Computed values

compound	space group	case	experiment	functional	remark	volume per atom [A^3/atom]
monoclinic Al2In2HgCdO8	Pm	-	-	AM05	-	12.6
CuPt-ordered GaInP2	-	pressure: 1.5 GPa	-	AM05	-	22.8
tetragonal CdMgTe2	P-4m2	uniaxial strain ε = -2.4% along [001]	-	PBE+D3(BJ)	-	34.2
rhombohedral SnGe3Si	R3m	-	-	GGA-PBE	-	25.7
cubic Y2RuLi	Fm-3m	-	-	GGA-PBEsol	-	20.2
cubic RuSrO3	-	pressure: 5 GPa	RuSrO3 (Pnma) at ambient pressure: volume 12.08 Å³/atom (diffraction)	r²SCAN	doubtful	12.0
trigonal W2S3Te	P3m1	-	-	PBE+D3(BJ)	-	18.9
orthorhombic Al3B5N8	Pmm2	pressure: 2 GPa	-	rev-vdW-DF2	-	9.8